Relaxed structures from a DFT study of Bi on As's site in AlAs (F-43m)

They can include metastable forms and reference structures, such as a clean host or a free molecule. Learned potentials proposed many of the starting structures, and made any amorphous part.

A periodic cell (Al27As26Bi), relaxed in r2SCAN:
54
Lattice="-8.5181 0 8.5181 0 8.5181 8.5181 -8.5181 8.5181 0" pbc="T T T"
Al -5.679 5.676 0.003
Al -5.671 2.846 2.841
Al -0.098 2.946 2.94
Al -5.571 8.416 2.946
As -4.253 4.265 4.259
As -7.103 7.075 4.284
As -9.96 9.931 4.284
Al -2.836 2.841 5.676
Al -11.356 5.681 5.679
Al -5.679 5.678 5.678
Al -8.513 8.522 5.685
Al -5.677 11.355 5.686
As -7.11 4.285 7.072
As -9.936 7.101 7.098
As -4.253 7.095 7.093
As -12.748 9.933 7.07
As -7.096 9.939 7.104
As -9.937 12.782 7.095
Al -5.576 2.946 8.415
Al -0.104 8.417 8.411
Al -8.513 5.689 8.519
Al -11.35 8.522 8.52
Al -5.67 8.515 8.513
Al -8.52 11.363 8.514
Al -2.843 11.355 8.519
Al -11.355 14.196 8.519
As -9.959 4.286 9.924
As -12.749 7.075 9.932
As -7.095 7.105 9.937
Bi -15.613 9.935 9.938
As -9.931 9.94 9.937
As -4.261 9.939 9.937
As -12.749 12.803 9.949
As -7.096 12.775 9.937
As -9.961 15.591 9.944
Al -11.352 5.68 11.354
Al -5.677 5.688 11.354
Al -8.52 8.516 11.36
Al -2.842 8.521 11.354
Al -11.349 11.355 11.356
Al -8.514 14.192 11.355
As -9.936 7.097 12.779
As -12.75 9.947 12.803
As -7.095 9.939 12.77
As -15.6 12.803 12.802
As -9.937 12.779 12.778
As -12.774 15.619 12.776
Al -11.354 8.519 14.196
Al -5.679 8.522 14.189
Al -8.514 11.354 14.188
Al -17.03 14.197 14.195
As -9.96 9.949 15.59
As -12.775 12.78 15.617
As -15.607 15.594 15.59

A periodic cell (Al27As26Bi, charge +2, atomic moments summing to 1.2 μB), relaxed in r2SCAN with forces of up to 0.14 eV/Å left:
54
Lattice="-8.5181 0 8.5181 0 8.5181 8.5181 -8.5181 8.5181 0" pbc="T T T"
Al -5.685 5.667 0.018
Al -8.494 5.666 2.831
Al -2.841 5.676 2.852
Al -0.16 3.004 2.979
Al -5.506 8.405 3.011
As -4.263 4.247 4.253
As -7.106 7.074 4.283
As -9.957 9.899 4.284
Al -2.837 2.864 5.677
Al -11.354 5.696 5.679
Al -5.668 5.673 5.677
Al -0.012 5.676 5.679
Al -8.494 8.524 5.706
Al -2.837 8.498 5.678
Al -5.668 11.353 5.716
As -7.139 4.28 7.069
As -9.938 7.107 7.095
As -4.26 7.087 7.102
As -12.75 9.899 7.074
As -7.086 9.935 7.111
As -9.924 12.763 7.107
Al -0.174 8.415 8.335
Al -5.538 3.004 8.352
Al -8.514 5.714 8.521
Al -2.834 5.675 8.499
Al -11.328 8.526 8.538
Al -5.675 8.514 8.518
Al -8.505 11.349 8.526
Al -2.876 11.359 8.513
As -9.965 4.281 9.896
As -12.75 7.075 9.923
As -7.096 7.107 9.936
As -9.921 9.937 9.944
As -4.269 9.938 9.929
As -7.094 12.765 9.938
Bi -15.602 9.887 9.953
As -12.751 12.786 9.978
As -9.949 15.597 9.961
Al -2.868 8.528 11.341
Al -5.684 5.71 11.35
Al -8.515 8.515 11.355
Al -11.316 11.352 11.365
Al -5.681 11.351 11.351
As -9.93 7.089 12.772
As -7.104 9.939 12.762
As -12.727 9.967 12.823
As -15.575 12.786 12.801
As -9.936 12.802 12.774
As -12.774 15.618 12.776
Al -5.693 8.527 14.162
Al -8.521 11.359 14.157
As -9.985 9.976 15.566
As -12.776 12.801 15.614
As -15.592 15.596 15.599

A periodic cell (Al27As26Bi, charge +4), relaxed in r2SCAN:
54
Lattice="-8.5181 0 8.5181 0 8.5181 8.5181 -8.5181 8.5181 0" pbc="T T T"
Al -5.687 5.665 0.029
Al -8.482 5.663 2.83
Al -2.846 5.688 2.865
Al -0.222 3.043 3.02
Al -5.463 8.403 3.056
As -4.264 4.245 4.253
As -7.114 7.077 4.281
As -9.962 9.864 4.288
Al -2.836 2.884 5.677
Al -11.355 5.693 5.678
Al -5.656 5.682 5.677
Al -0.026 5.681 5.679
Al -8.489 8.524 5.729
Al -2.837 8.499 5.679
Al -5.669 11.349 5.741
As -7.154 4.271 7.066
As -9.939 7.091 7.091
As -4.265 7.095 7.112
As -12.745 9.864 7.071
As -7.086 9.93 7.12
As -9.912 12.753 7.117
Al -5.494 3.041 8.293
Al -0.227 8.415 8.282
Al -8.512 5.722 8.524
Al -2.828 5.683 8.479
Al -11.301 8.527 8.542
Al -5.684 8.52 8.531
Al -8.492 11.347 8.537
Al -2.907 11.363 8.514
As -9.973 4.274 9.879
As -12.752 7.082 9.911
As -7.098 7.099 9.935
As -9.908 9.932 9.942
As -4.28 9.938 9.932
As -7.09 12.762 9.941
Bi -15.595 9.853 9.959
As -12.75 12.763 9.992
As -9.938 15.605 9.98
Al -5.694 5.709 11.339
Al -8.502 8.521 11.348
Al -2.898 8.527 11.337
Al -5.685 11.354 11.349
Al -11.286 11.348 11.363
As -9.921 7.096 12.768
As -7.102 9.938 12.756
As -12.713 9.988 12.832
As -15.563 12.763 12.797
As -9.935 12.809 12.769
As -12.779 15.595 12.774
Al -5.698 8.525 14.136
Al -8.52 11.363 14.13
As -10 10.004 15.553
As -12.783 12.808 15.614
As -15.579 15.602 15.612

A periodic cell (Al27As26Bi, charge +1, atomic moments summing to 0.6 μB), relaxed in r2SCAN with forces of up to 0.10 eV/Å left:
54
Lattice="-8.5181 0 8.5181 0 8.5181 8.5181 -8.5181 8.5181 0" pbc="T T T"
Al -5.683 5.679 0.007
Al -0.105 3.01 2.947
Al -5.553 8.412 2.973
As -4.259 4.252 4.253
As -7.108 7.068 4.288
As -9.943 9.919 4.27
Al -2.838 2.861 5.679
Al -11.359 5.696 5.681
Al -5.672 5.681 5.676
Al -0.002 5.686 5.683
Al -8.498 8.529 5.695
Al -2.835 8.516 5.68
Al -5.669 11.359 5.697
As -7.13 4.294 7.069
As -9.945 7.121 7.096
As -4.253 7.088 7.096
As -12.771 9.927 7.093
As -7.085 9.941 7.108
As -9.929 12.767 7.102
Al -5.579 3.012 8.415
Al -0.128 8.414 8.392
Al -8.52 5.719 8.517
Al -2.833 5.68 8.513
Al -11.347 8.536 8.538
Al -5.668 8.515 8.513
Al -8.509 11.356 8.523
Al -2.853 11.358 8.512
As -9.966 4.293 9.907
As -12.752 7.075 9.929
As -7.096 7.113 9.939
Bi -15.616 9.901 9.943
As -9.929 9.946 9.946
As -4.264 9.942 9.929
As -7.096 12.775 9.938
As -12.747 12.81 9.97
As -9.963 15.585 9.95
Al -2.85 8.53 11.34
Al -11.358 5.687 11.361
Al -5.674 5.718 11.361
Al -8.52 8.522 11.361
Al -11.343 11.358 11.366
Al -5.679 11.358 11.351
Al -8.511 14.191 11.354
As -9.935 7.093 12.777
As -7.104 9.946 12.768
As -12.744 9.951 12.812
As -15.585 12.811 12.809
As -9.942 12.792 12.781
As -12.772 15.639 12.785
Al -5.696 8.536 14.185
Al -8.524 11.36 14.18
As -9.968 9.955 15.585
As -12.775 12.792 15.618
As -15.605 15.592 15.591

A periodic cell (Al27As26Bi, charge +3, atomic moments summing to 0.6 μB), relaxed in r2SCAN with forces of up to 0.10 eV/Å left:
54
Lattice="-8.5181 0 8.5181 0 8.5181 8.5181 -8.5181 8.5181 0" pbc="T T T"
Al -5.685 5.67 0.018
Al -8.493 5.669 2.831
Al -2.842 5.681 2.858
Al -0.17 3.038 2.99
Al -5.496 8.406 3.023
As -4.263 4.237 4.253
As -7.108 7.066 4.285
As -9.947 9.88 4.274
Al -2.837 2.873 5.678
Al -11.355 5.699 5.677
Al -5.661 5.678 5.677
Al -0.017 5.68 5.68
Al -8.486 8.527 5.714
Al -2.836 8.505 5.68
Al -5.668 11.353 5.723
As -7.147 4.277 7.066
As -9.941 7.105 7.091
As -4.258 7.083 7.103
As -12.761 9.88 7.085
As -7.083 9.932 7.117
As -9.921 12.751 7.11
Al -5.527 3.037 8.341
Al -0.183 8.417 8.324
Al -8.516 5.725 8.519
Al -2.831 5.679 8.494
Al -11.319 8.529 8.546
Al -5.675 8.515 8.52
Al -8.499 11.351 8.531
Al -2.885 11.36 8.511
As -9.969 4.277 9.887
As -12.748 7.068 9.92
As -7.097 7.102 9.935
As -9.915 9.935 9.946
As -4.274 9.936 9.927
As -7.092 12.764 9.938
Bi -15.605 9.864 9.952
As -12.75 12.781 9.985
As -9.951 15.589 9.963
Al -5.685 5.719 11.35
Al -2.877 8.53 11.333
Al -5.684 11.354 11.349
Al -8.514 8.517 11.355
Al -11.309 11.352 11.366
As -9.929 7.085 12.773
As -7.106 9.936 12.758
As -12.724 9.97 12.826
As -15.568 12.781 12.802
As -9.937 12.8 12.773
As -12.773 15.615 12.777
Al -8.523 11.361 14.148
Al -5.7 8.529 14.155
As -9.988 9.98 15.564
As -12.776 12.8 15.613
As -15.59 15.587 15.597

A periodic cell (Al64As63Bi), relaxed in r2SCAN:
128
Lattice="-11.3574 0 11.3574 0 11.3574 11.3574 -11.3574 11.3574 0" pbc="T T T"
Al -5.678 5.678 -0.001
Al -5.68 2.842 2.842
Al -8.516 5.677 2.842
Al -2.856 5.695 2.839
Al -5.662 8.501 2.84
Al -0.11 2.949 2.949
Al -8.407 11.247 2.95
As -4.259 4.262 4.261
As -7.097 7.099 4.261
As -9.943 9.903 4.294
As -12.813 12.773 4.295
Al -5.678 -0.001 5.679
Al -8.515 2.842 5.677
Al -2.856 2.839 5.696
Al -11.359 5.678 5.68
Al -5.679 5.677 5.678
Al 0.001 5.695 5.696
Al -14.197 8.517 5.679
Al -8.518 8.501 5.696
Al -2.839 8.518 5.678
Al -11.355 11.359 5.687
Al -5.662 11.357 5.696
Al -8.521 14.194 5.688
As -7.097 4.262 7.098
As -9.942 7.099 7.098
As -4.259 7.099 7.098
As -12.778 9.937 7.1
As -7.096 9.936 7.099
As -15.617 12.774 7.098
As -9.939 12.777 7.106
As -12.779 15.62 7.099
Al -5.662 2.839 8.501
Al -14.198 5.679 8.518
Al -8.519 5.695 8.501
Al -17.036 8.517 8.518
Al -11.358 8.517 8.518
Al -5.679 8.518 8.519
Al 0 8.5 8.501
Al -14.197 11.356 8.518
Al -8.515 11.354 8.52
Al -2.856 11.357 8.501
Al -11.36 14.199 8.52
Al -5.678 14.196 8.518
Al -14.196 17.035 8.519
Al -8.517 17.036 8.518
As -9.944 4.294 9.903
As -12.778 7.1 9.937
As -7.096 7.099 9.935
As -15.615 9.938 9.937
As -9.939 9.937 9.937
As -4.259 9.936 9.936
As -18.421 12.773 9.902
As -12.778 12.777 9.937
As -7.098 12.778 9.937
As -15.616 15.619 9.936
As -9.937 15.618 9.937
As -12.779 18.456 9.935
Al -8.408 2.949 11.247
Al -0.111 11.247 11.247
Al -11.355 5.687 11.36
Al -5.662 5.695 11.358
Al -14.197 8.517 11.357
Al -8.515 8.518 11.354
Al -2.856 8.5 11.357
Al -17.029 11.359 11.359
Al -11.358 11.357 11.358
Al -5.68 11.354 11.355
Al -14.195 14.199 11.355
Al -8.518 14.196 11.357
Al -2.848 14.193 11.36
Al -11.36 17.034 11.355
Al -8.52 19.867 11.36
As -12.812 4.295 12.771
As -15.617 7.099 12.773
As -9.938 7.107 12.777
As -18.421 9.903 12.772
As -12.778 9.938 12.776
As -7.098 9.938 12.778
Bi -21.295 12.777 12.777
As -15.61 12.777 12.776
As -9.938 12.778 12.777
As -4.267 12.777 12.778
As -12.778 15.618 12.778
As -7.098 15.618 12.776
As -18.421 15.652 12.783
As -9.938 18.45 12.777
As -15.617 18.456 12.781
As -12.813 21.26 12.782
Al -8.52 5.686 14.194
Al -11.361 8.519 14.2
Al -14.196 11.354 14.2
Al -8.518 11.357 14.197
Al -2.847 11.359 14.195
Al -17.028 14.193 14.194
Al -11.358 14.196 14.197
Al -14.198 17.036 14.198
Al -17.036 19.874 14.198
Al -11.355 19.867 14.195
As -12.78 7.099 15.619
As -15.617 9.936 15.619
As -9.937 9.938 15.617
As -12.778 12.778 15.617
As -7.098 12.777 15.617
As -15.616 15.618 15.618
As -9.939 15.618 15.617
As -18.455 18.458 15.617
As -12.778 18.455 15.618
As -15.618 21.295 15.617
As -18.421 12.784 15.652
As -21.289 15.652 15.652
Al -8.517 8.517 17.036
Al -11.36 11.354 17.035
Al -14.198 14.196 17.037
Al -17.036 17.036 17.037
As -9.937 12.777 18.448
As -12.78 9.936 18.456
As -15.617 12.781 18.456
As -18.455 15.618 18.457
As -12.778 15.618 18.455
As -21.291 18.456 18.456
As -15.617 18.457 18.456
As -18.455 21.295 18.454
Al -8.52 11.359 19.868
Al -11.355 14.193 19.866
As -12.812 12.784 21.26
As -15.618 15.618 21.294
As -18.455 18.455 21.294
As -21.291 21.261 21.26

A periodic cell (Al64As63Bi, charge +1, atomic moments summing to 0.6 μB), relaxed in r2SCAN:
128
Lattice="-11.3574 0 11.3574 0 11.3574 11.3574 -11.3574 11.3574 0" pbc="T T T"
Al -5.682 5.681 -0.001
Al -8.517 5.676 2.842
Al -2.862 5.706 2.842
Al -5.66 8.497 2.847
Al -0.111 3 2.952
Al -8.391 11.241 2.972
As -4.26 4.258 4.255
As -7.097 7.093 4.262
As -9.943 9.897 4.299
As -12.793 12.766 4.275
Al -2.852 2.854 5.691
Al -11.36 5.681 5.677
Al -5.68 5.677 5.679
Al -0.003 5.706 5.702
Al -14.198 8.526 5.679
Al -8.512 8.496 5.7
Al -2.842 8.519 5.68
Al -11.344 11.362 5.694
Al -5.657 11.355 5.703
Al -8.514 14.196 5.697
As -7.103 4.258 7.098
As -9.948 7.1 7.099
As -4.26 7.091 7.098
As -12.778 9.944 7.099
As -7.096 9.933 7.1
As -15.618 12.769 7.099
As -9.933 12.78 7.109
As -12.774 15.615 7.1
Al -5.669 2.855 8.506
Al -14.2 5.687 8.516
Al -8.518 5.706 8.496
Al -2.84 5.677 8.519
Al -17.038 8.526 8.519
Al -11.357 8.527 8.517
Al -5.678 8.518 8.517
Al -0.008 8.497 8.497
Al -14.192 11.361 8.525
Al -8.512 11.355 8.522
Al -2.864 11.355 8.495
Al -11.356 14.2 8.526
Al -8.517 17.039 8.521
As -9.959 4.303 9.9
As -12.785 7.114 9.932
As -7.098 7.098 9.936
As -15.619 9.945 9.938
As -9.938 9.942 9.938
As -4.261 9.933 9.934
As -18.443 12.767 9.923
As -12.776 12.78 9.941
As -7.097 12.781 9.936
As -15.618 15.615 9.942
As -9.935 15.619 9.938
As -12.781 18.449 9.935
Al -8.411 3 11.246
Al -0.13 11.242 11.227
Al -11.362 5.713 11.355
Al -5.658 5.706 11.355
Al -14.2 8.528 11.359
Al -8.515 8.528 11.354
Al -2.861 8.496 11.35
Al -17.025 11.363 11.372
Al -11.356 11.361 11.36
Al -5.683 11.355 11.351
Al -14.191 14.2 11.36
Al -8.518 14.198 11.357
Al -2.857 14.196 11.353
Al -11.36 17.033 11.356
Al -8.523 19.867 11.362
As -12.815 4.302 12.759
As -15.618 7.101 12.769
As -9.939 7.114 12.778
As -18.419 9.899 12.775
As -12.779 9.943 12.778
As -7.099 9.942 12.777
Bi -21.297 12.749 12.778
As -15.608 12.781 12.783
As -9.939 12.781 12.777
As -4.27 12.78 12.772
As -12.778 15.619 12.78
As -7.099 15.62 12.774
As -18.421 15.659 12.796
As -9.939 18.448 12.777
As -15.618 18.457 12.787
As -12.816 21.255 12.78
Al -8.517 5.713 14.201
Al -11.363 8.529 14.201
Al -5.678 8.527 14.196
Al -14.195 11.357 14.204
Al -8.521 11.361 14.195
Al -2.853 11.363 14.183
Al -17.021 14.196 14.203
Al -11.359 14.198 14.197
Al -5.686 14.2 14.195
Al -14.196 17.038 14.199
Al -11.354 19.866 14.194
As -12.78 7.099 15.618
As -15.617 9.934 15.62
As -9.94 9.942 15.617
As -12.78 12.782 15.618
As -7.102 12.78 15.614
As -15.616 15.624 15.621
As -9.942 15.62 15.616
As -18.451 18.472 15.623
As -12.781 18.459 15.619
As -15.617 21.302 15.617
As -18.414 12.786 15.661
As -21.278 15.66 15.655
Al -8.521 8.528 17.038
Al -11.366 11.357 17.033
Al -5.685 11.362 17.03
Al -14.199 14.2 17.037
Al -8.521 14.2 17.029
Al -17.035 17.044 17.039
As -9.944 12.781 18.446
As -12.782 9.934 18.455
As -15.618 12.784 18.456
As -18.453 15.624 18.459
As -12.783 15.625 18.453
As -21.287 18.458 18.456
As -15.618 18.465 18.456
As -18.457 21.302 18.456
Al -8.534 11.363 19.862
Al -17.036 14.2 19.875
Al -11.364 14.197 19.858
As -12.821 12.786 21.252
As -15.62 15.624 21.292
As -18.455 18.459 21.293
As -21.293 21.255 21.256

A periodic cell (Al27As26Bi, charge +2, net moment 2 μB), relaxed in HSE06:
54
Lattice="-8.5181 0 8.5181 0 8.5181 8.5181 -8.5181 8.5181 0" pbc="T T T"
Al -8.495 5.661 2.835
Al -2.841 5.678 2.857
Al -0.188 3.027 3.004
Al -5.484 8.391 3.036
As -4.262 4.251 4.253
As -7.106 7.077 4.284
As -9.957 9.889 4.285
Al -2.838 2.87 5.677
Al -11.354 5.686 5.678
Al -5.66 5.676 5.676
Al -0.02 5.677 5.679
Al -8.492 8.516 5.714
Al -2.837 8.492 5.678
Al -5.668 11.347 5.719
As -7.139 4.286 7.063
As -9.94 7.104 7.093
As -4.262 7.095 7.104
As -12.75 9.889 7.074
As -7.089 9.939 7.112
As -9.924 12.765 7.107
Al -5.515 3.027 8.323
Al -0.199 8.404 8.309
Al -8.514 5.714 8.519
Al -2.834 5.677 8.491
Al -11.32 8.518 8.54
Al -5.678 8.515 8.521
Al -8.504 11.349 8.528
Al -2.88 11.355 8.513
Al -5.681 14.18 8.535
As -9.969 4.285 9.893
As -12.751 7.079 9.924
As -7.098 7.107 9.935
As -9.921 9.94 9.942
As -4.271 9.941 9.931
As -7.093 12.772 9.938
Bi -15.591 9.866 9.962
As -12.752 12.787 9.979
As -9.948 15.602 9.962
Al -2.876 8.522 11.34
Al -5.684 5.712 11.351
Al -8.513 8.515 11.354
Al -11.312 11.347 11.365
Al -5.681 11.351 11.351
As -9.928 7.095 12.77
As -7.102 9.942 12.761
As -12.72 9.973 12.829
As -15.574 12.789 12.801
As -9.936 12.8 12.774
As -12.773 15.616 12.778
Al -5.693 8.521 14.155
Al -8.52 11.355 14.153
As -9.992 9.983 15.558
As -12.777 12.799 15.614
As -15.591 15.601 15.6

A periodic cell (Al27As26Bi, charge +2), relaxed in HSE06:
54
Lattice="-8.5181 0 8.5181 0 8.5181 8.5181 -8.5181 8.5181 0" pbc="T T T"
Al -2.839 5.681 2.857
Al -5.525 8.397 2.996
As -4.265 4.235 4.25
As -9.912 9.892 4.236
As -7.103 7.055 4.289
Al -2.837 2.875 5.678
Al -11.355 5.686 5.677
Al -5.658 5.68 5.678
Al -0.014 5.676 5.677
Al -8.476 8.517 5.706
Al -2.838 8.506 5.676
Al -5.667 11.347 5.705
As -7.142 4.292 7.06
As -9.947 7.119 7.087
As -4.257 7.088 7.101
As -12.798 9.89 7.12
As -7.084 9.94 7.112
As -9.927 12.75 7.107
Al -5.557 3.084 8.394
Al -0.143 8.399 8.361
Al -8.521 5.725 8.513
Al -2.835 5.678 8.5
Al -5.674 8.512 8.518
Al -8.501 11.349 8.532
Al -2.861 11.348 8.506
Al -5.682 14.187 8.522
Al -11.329 8.518 8.558
As -9.971 4.292 9.892
As -12.746 7.058 9.93
As -7.097 7.102 9.936
Bi -15.609 9.846 9.947
As -9.921 9.94 9.948
As -4.268 9.942 9.925
As -7.094 12.779 9.938
As -9.967 15.571 9.942
As -12.743 12.806 9.983
Al -2.859 8.519 11.316
Al -5.688 11.349 11.345
Al -5.672 5.726 11.361
Al -8.516 8.511 11.358
Al -11.329 11.346 11.366
Al -8.51 14.186 11.35
Al -8.63 3.084 11.477
As -9.933 7.088 12.775
As -7.108 9.941 12.763
As -12.736 9.954 12.816
As -15.568 12.808 12.812
As -9.94 12.788 12.777
As -12.763 15.638 12.785
Al -5.715 8.517 14.169
Al -8.528 11.348 14.169
As -9.975 9.951 15.575
As -12.772 12.789 15.613
As -15.609 15.567 15.579

A periodic cell (Al27As26Bi), relaxed in HSE06 with forces of up to 0.12 eV/Å left:
54
Lattice="-8.5181 0 8.5181 0 8.5181 8.5181 -8.5181 8.5181 0" pbc="T T T"
Al -2.839 2.837 0.001
Al -5.679 5.676 0.003
Al -2.84 0.003 2.837
Al -5.674 2.84 2.839
Al -8.513 5.676 2.836
Al -0.086 2.932 2.928
Al -5.581 8.425 2.935
As -4.255 4.262 4.259
As -7.101 7.081 4.28
As -9.956 9.937 4.28
Al -11.354 5.678 5.678
Al -5.679 5.679 5.677
Al -8.513 8.521 5.682
Al -11.355 11.354 5.678
Al -5.678 11.355 5.682
As -7.102 4.284 7.075
As -9.935 7.103 7.098
As -4.256 7.1 7.098
As -12.754 9.937 7.075
As -7.096 9.941 7.1
As -9.936 12.781 7.096
Al -5.587 2.932 8.427
Al -0.092 8.426 8.423
Al -8.513 5.682 8.519
Al -11.351 8.522 8.519
Al -5.675 8.517 8.517
Al -8.517 11.359 8.516
Al -11.354 14.196 8.52
As -9.956 4.284 9.931
As -12.753 7.081 9.933
As -7.096 7.102 9.936
Bi -15.613 9.938 9.937
As -9.934 9.941 9.937
As -4.257 9.941 9.936
As -12.753 12.802 9.943
As -7.096 12.778 9.937
As -9.957 15.598 9.94
Al -11.355 5.679 11.354
Al -5.678 5.683 11.355
Al -8.516 8.517 11.357
Al -11.352 11.355 11.355
As -9.935 7.1 12.776
As -12.753 9.946 12.798
As -7.096 9.942 12.774
As -15.607 12.801 12.798
As -9.934 12.78 12.775
As -12.775 15.62 12.776
Al -11.355 8.519 14.196
Al -5.678 8.521 14.191
Al -8.514 11.355 14.193
Al -17.029 14.197 14.197
As -9.957 9.946 15.594
As -12.775 12.78 15.617
As -15.609 15.599 15.594

A periodic cell (Al27As26Bi, charge +1, net moment 1 μB), relaxed in HSE06:
54
Lattice="-8.5181 0 8.5181 0 8.5181 8.5181 -8.5181 8.5181 0" pbc="T T T"
Al -0.101 3.027 2.942
Al -5.55 8.399 2.966
As -4.257 4.256 4.252
As -7.103 7.069 4.285
As -9.932 9.914 4.253
Al -2.837 2.862 5.676
Al -11.355 5.683 5.674
Al -5.677 5.669 5.68
Al -0.002 5.671 5.674
Al -8.497 8.517 5.695
Al -2.834 8.513 5.678
Al -5.669 11.348 5.698
As -7.141 4.289 7.072
As -9.949 7.117 7.092
As -4.255 7.09 7.088
As -12.777 9.916 7.101
As -7.088 9.936 7.103
As -9.935 12.772 7.101
Al -5.581 3.025 8.413
Al -0.124 8.402 8.384
Al -8.521 5.719 8.517
Al -2.841 5.676 8.512
Al -11.341 8.522 8.544
Al -5.668 8.509 8.511
Al -2.857 11.346 8.51
Al -8.512 11.35 8.515
Al -5.686 14.179 8.525
As -9.961 4.284 9.894
As -12.751 7.064 9.927
As -7.096 7.115 9.937
Bi -15.615 9.875 9.935
As -9.926 9.945 9.942
As -4.266 9.939 9.931
As -7.101 12.767 9.938
As -9.959 15.584 9.942
As -12.75 12.805 9.972
Al -2.852 8.518 11.333
Al -11.349 5.671 11.354
Al -5.673 5.718 11.358
Al -8.526 8.509 11.36
Al -11.342 11.343 11.365
Al -5.678 11.353 11.353
Al -8.508 14.184 11.351
As -9.941 7.086 12.779
As -12.752 9.945 12.808
As -7.104 9.94 12.76
As -15.575 12.806 12.802
As -9.937 12.784 12.773
As -12.77 15.638 12.786
Al -5.703 8.523 14.181
Al -8.523 11.345 14.175
As -9.963 9.952 15.588
As -12.773 12.789 15.615
As -15.606 15.58 15.588

A periodic cell (Al27As26Bi, charge +4), relaxed in HSE06:
54
Lattice="-8.5181 0 8.5181 0 8.5181 8.5181 -8.5181 8.5181 0" pbc="T T T"
Al -8.476 5.648 2.833
Al -2.848 5.684 2.869
Al -0.271 3.105 3.065
Al -5.433 8.378 3.087
As -4.263 4.245 4.252
As -7.116 7.084 4.281
As -9.946 9.854 4.276
Al -2.836 2.888 5.678
Al -11.355 5.686 5.678
Al -5.653 5.678 5.675
Al -0.037 5.681 5.682
Al -8.481 8.516 5.743
Al -2.835 8.495 5.681
Al -5.668 11.338 5.75
As -7.167 4.276 7.061
As -9.939 7.093 7.094
As -4.264 7.097 7.106
As -12.758 9.854 7.085
As -7.087 9.936 7.125
As -9.916 12.757 7.115
Al -5.448 3.107 8.235
Al -0.261 8.387 8.235
Al -8.508 5.73 8.528
Al -2.828 5.684 8.47
Al -5.682 8.515 8.528
Al -8.493 11.343 8.539
Al -2.914 11.351 8.514
Al -5.686 14.167 8.549
Al -11.291 8.52 8.551
As -9.975 4.276 9.865
As -12.755 7.086 9.907
As -7.099 7.111 9.934
As -9.907 9.938 9.944
As -4.283 9.941 9.931
As -7.091 12.765 9.94
Bi -15.596 9.792 9.978
As -12.758 12.761 10.008
As -9.926 15.617 9.988
Al -5.699 5.725 11.34
Al -2.908 8.525 11.332
Al -5.686 11.349 11.346
Al -8.506 8.517 11.35
Al -11.277 11.337 11.369
As -7.102 9.942 12.75
As -9.926 7.097 12.768
As -12.711 9.994 12.837
As -15.55 12.763 12.795
As -9.933 12.814 12.77
As -12.777 15.6 12.773
Al -5.701 8.522 14.123
Al -8.518 11.353 14.121
As -10.002 10.014 15.547
As -12.782 12.81 15.614
As -15.567 15.608 15.613

A periodic cell (Al27As26Bi, charge +3, net moment 1 μB), relaxed in HSE06:
54
Lattice="-8.5181 0 8.5181 0 8.5181 8.5181 -8.5181 8.5181 0" pbc="T T T"
Al -5.683 5.664 0.018
Al -8.494 5.663 2.833
Al -2.845 5.683 2.864
Al -0.198 3.061 3.015
Al -5.477 8.395 3.044
As -4.264 4.238 4.251
As -7.108 7.07 4.284
As -9.947 9.873 4.274
Al -2.837 2.88 5.678
Al -11.355 5.692 5.678
Al -5.655 5.681 5.674
Al -0.024 5.681 5.683
Al -8.485 8.52 5.719
Al -2.837 8.494 5.678
Al -5.667 11.35 5.724
As -7.146 4.283 7.061
As -9.942 7.104 7.091
As -4.262 7.088 7.105
As -12.759 9.874 7.084
As -7.085 9.936 7.114
As -9.921 12.752 7.11
Al -5.503 3.06 8.312
Al -0.206 8.407 8.301
Al -8.515 5.725 8.518
Al -2.829 5.681 8.486
Al -11.315 8.522 8.547
Al -5.678 8.517 8.522
Al -8.499 11.347 8.532
Al -2.885 11.356 8.511
As -9.971 4.282 9.886
As -12.751 7.073 9.921
As -7.098 7.103 9.935
As -9.918 9.936 9.946
As -4.272 9.938 9.928
As -7.093 12.768 9.939
Bi -15.595 9.839 9.959
As -12.751 12.783 9.985
As -9.948 15.595 9.964
Al -2.88 8.525 11.333
Al -5.685 11.349 11.348
Al -5.683 5.722 11.352
Al -8.512 8.517 11.354
Al -11.307 11.349 11.367
As -9.927 7.089 12.77
As -7.105 9.938 12.76
As -12.717 9.973 12.832
As -15.568 12.785 12.802
As -9.937 12.8 12.774
As -12.772 15.617 12.779
Al -8.522 11.357 14.148
Al -5.701 8.524 14.151
As -9.996 9.983 15.554
As -12.776 12.799 15.613
As -15.59 15.593 15.6

A periodic cell (Al27As26Bi, charge +2, net moment 2 μB), relaxed in DD-RSH-CAM:
54
Lattice="-8.5181 0 8.5181 0 8.5181 8.5181 -8.5181 8.5181 0" pbc="T T T"
Al -8.495 5.662 2.835
Al -2.841 5.678 2.857
Al -0.186 3.026 3.002
Al -5.486 8.393 3.034
As -4.262 4.251 4.253
As -7.106 7.077 4.284
As -9.957 9.889 4.285
Al -2.838 2.869 5.677
Al -11.354 5.686 5.678
Al -5.661 5.675 5.677
Al -0.019 5.677 5.679
Al -8.492 8.516 5.713
Al -2.837 8.492 5.678
Al -5.668 11.347 5.719
As -7.14 4.285 7.063
As -9.94 7.104 7.093
As -4.262 7.095 7.104
As -12.75 9.889 7.074
As -7.089 9.939 7.112
As -9.924 12.765 7.107
Al -5.516 3.025 8.325
Al -0.197 8.405 8.311
Al -8.514 5.714 8.519
Al -2.834 5.677 8.492
Al -11.321 8.518 8.54
Al -5.678 8.514 8.521
Al -8.504 11.349 8.528
Al -2.88 11.355 8.513
Al -5.682 14.181 8.535
As -9.969 4.285 9.893
As -12.751 7.079 9.924
As -7.098 7.107 9.935
As -9.921 9.94 9.942
As -4.271 9.941 9.931
As -7.093 12.772 9.938
Bi -15.593 9.869 9.961
As -12.751 12.787 9.98
As -9.948 15.602 9.963
Al -2.875 8.522 11.341
Al -5.684 5.711 11.351
Al -8.513 8.515 11.354
Al -11.312 11.347 11.365
Al -5.681 11.351 11.351
As -9.928 7.095 12.771
As -7.102 9.942 12.761
As -12.721 9.974 12.829
As -15.573 12.788 12.801
As -9.936 12.8 12.774
As -12.773 15.616 12.778
Al -5.693 8.521 14.156
Al -8.52 11.355 14.153
As -9.992 9.984 15.558
As -12.777 12.8 15.614
As -15.591 15.6 15.6
